Q: What does DFT (PBEsol) give for Ba4SnGe3O12 in P1 (+2% biaxial strain in the (001) plane, other dimensions held)?
A: The hole mass (harmonic mean over directions) is 3.053 m_e and the mean in-plane stress, positive in tension is 2.498 GPa.

Q: What does SevenNet-0 (machine-learned potential) give for BiLu3O6 in R-3?
A: The energy of formation is -3.0 eV/atom.

Task: estimate the PET-MAD-S 1.6 (machine-learned potential) result for Ti2NbAl9 in C2/m.
Answer: energy of formation -0.5 eV/atom

Q: What does MACE-MPA-0 (machine-learned potential) give for KSe2V in P63/mmc (in the KNbSe2 lattice)?
A: The shear modulus (Hill average) is 26.01 GPa, the Young's modulus (Hill average) is 65.37 GPa, the elastic constant C11 is 78.83 GPa, the elastic constant C12 is 29.76 GPa, the elastic constant C13 is 21.66 GPa and the elastic constant C33 is 99.49 GPa.

Q: What does DFT (r2SCAN) give for Ag5Pt3 in P4/mmm?
A: The elastic Debye temperature is 226.8 K.

Task: estimate the SG4 result for Sc2GeO5 in C2/c (-2% uniaxial strain along [010]).
Answer: volume 13 Å³/atom
As measured, unstrained Sc2GeO5 (C2/c) has a volume of 12.69 Å³/atom (diffraction).

Task: estimate the DFT (PBEsol) result for In2Ru8Sc5Ti in P2/m (remark: without LO-TO splitting).
Answer: top optical phonon 294 cm-1

Q: What does DFT (r2SCAN) give for Cu2O4ScY in P-3m1?
A: The mean electron mass is 0.97 m_e.

Q: What does DFT (r2SCAN) give for AuO2Pt in P2/m (uniaxial [001] strain of -1%)?
A: The lattice constant a is 6.040 Å, the lattice constant b is 3.108 Å, the lattice constant c is 6.162 Å, the density is 12.44 g/cm³, the mean distance to the nearest neighbour is 2.087 Å and the shortest distance from Au to its first shell of neighbours is 1.995 Å.

Q: What does DFT (PBEsol) give for CoCuNi2Pd4 in P4mm?
A: The volume is 13 Å³/atom.

Task: estimate the EV93 result for Cd4S3Se2Sn in C2/m (remark: doubtful: the gap is so narrow that the bands may be crossed or inverted).
Answer: calculated band gap 0.1 eV

Task: estimate the hybrid DFT (HSE06) result for AuCaGeNaS4 in C2.
Answer: calculated band gap 2.6 eV